Calculated properties

EuCaSr8Si6 (space group I4/m) by PBE+U => net magnetic moment μ 0.46 μB per atom
tetragonal CsAuI3 (space group I4/mmm) by r2SCAN => average volume per atom 42.8 Å³/atom [lab value: volume = 41.49 Å³/atom (297 K, diffraction)]
magnesium telluride (space group Fm-3m) by r2SCAN => G_Hill 34.22 GPa, Young's modulus E in the Hill approximation 83.76 GPa, Poisson's ratio from the Hill-averaged bulk and shear moduli 0.224, longitudinal sound speed in the polycrystalline material 4.474 km s⁻¹, polycrystalline shear wave velocity 2.669 km s⁻¹, Debye temperature from elastic constants 295.9 K
FeZnTe2 (space group R3m) by LDA (remark: not the ground state) => crystallographic density Dx 6.157 g/cm3, mean NN distance 2.525 Å, unit-cell parameter a 4.147 Å, c 20.45 Å, average distance from the Fe site to its 4 nearest neighbors 2.508 Å
L12 FeNi3 (space group Pm-3m), (110) in-plane biaxial strain of +2.4%, no out-of-plane cell relaxation by PBEsol => mean NN distance 2.465 Å, shortest Fe–X distance (X in the first shell) 2.465 Å, largest Fe–ligand distance in the first coordination shell 2.525 Å
layered Li2MnO3 (space group C2/m), +1.6% uniaxial strain along [010], other dimensions held by PBE+U => net magnetic moment μ 0.00 μB per atom
titania (space group Pnma), biaxially strained by +1% in the (010) plane by GFN1-xTB (tight binding) (remark: doubtful: it relaxed to a cell whose proportions differ from the given one's by over 8%) => strain energy per atom 1.208 meV per atom, average in-plane stress (tensile positive) 1.390 GPa
ordered Cd0.625Mg0.375S0.875Se0.125 (space group R3m) by PBE => crystallographic density Dx 3.835 g/cm3, mean NN distance 2.520 Å, unit-cell parameter a 4.159 Å, c 81.38 Å, average distance from the Mg site to its 4 nearest neighbors 2.511 Å
CdMgGa4O8 (space group F-43m), +2% biaxial strain in the (001) plane by GFN1-xTB (tight binding) => average volume per atom 11.7 Å³/atom
2H-SiC (space group P63mc), +1.5% biaxial strain in the (0001) plane, other dimensions held by rSCAN => frequency of the lowest Γ-point optical mode (negative values denote imaginary frequencies) 271.3 cm^-1
Li3Bi (space group P63/mmc) by PBE => frequency of the lowest Γ-point optical mode (negative values denote imaginary frequencies) 39.05 cm^-1
RbO (space group P-62m), constrained to the KO lattice by r2SCAN+rVV10 => theoretical Eg 2.70 eV
VMnAs2Br2 (space group Pm), shear strain of +3% between the [010] and [001] directions by PBEsol => mean NN distance 2.435 Å, shortest As–X distance (X in the first shell) 2.373 Å, largest As–ligand distance in the first coordination shell 2.432 Å
ordered In0.8Ga0.2P0.4As0.6 (space group R3m), biaxially strained by +1% in the (11-20) plane by MACE-MPA-0 (machine-learned potential) => strain energy per atom 1.782 meV per atom, average in-plane stress (tensile positive) 1.035 GPa
Hf2TiS3Se3 (space group P3m1), +2.4% biaxial strain in the (0001) plane by r2SCAN0 => theoretical Eg 1.75 eV
Sc5AlIn2N8 (space group P2) by PBEsol => unit-cell parameter a 5.491 Å, b-axis length 6.305 Å, c 5.493 Å, crystallographic density Dx 5.495 g/cm3, mean NN distance 2.177 Å, angle β between the conventional lattice vectors a and c 109.4 °
HfSi5C3Ge3 (space group P3m1) by MACE-MPA-0 (machine-learned potential) (remark: without LO-TO splitting) => maximum zone-center phonon frequency (no LO-TO splitting) 807 cm^-1
NiW (space group P4/mmm) by PBEsol => formation enthalpy 0.05 eV per atom
TaLaSn2O6 (space group Pmm2) by HSE06 => theoretical Eg^dir 2.165 eV
CdZnSSe (space group P3m1), +3.6% uniaxial strain along [0001] by PBE+D3(BJ) => frequency of the lowest Γ-point optical mode (negative values denote imaginary frequencies) 46.00 cm^-1
alpha-NaOH (space group Cmcm) by PBE+D3 => theoretical Eg^dir 3.088 eV
LaKO2 (space group R-3m), biaxially strained by +1.2% in the (10-10) plane by HSE06@PBE => theoretical Eg^dir 5.335 eV
ordered AlAs0.75Sb0.25 (space group Pmm2) by GFN1-xTB (tight binding) => average volume per atom 22.5 Å³/atom
VOCl, sheet by PBEsol => density of states N(E) averaged over approximately EF ± 0.2 eV 0.788 states/eV per atom, spin polarisation in the vicinity of the Fermi level 99.93 %, largest local magnetic moment (spin contribution) 1.466 μB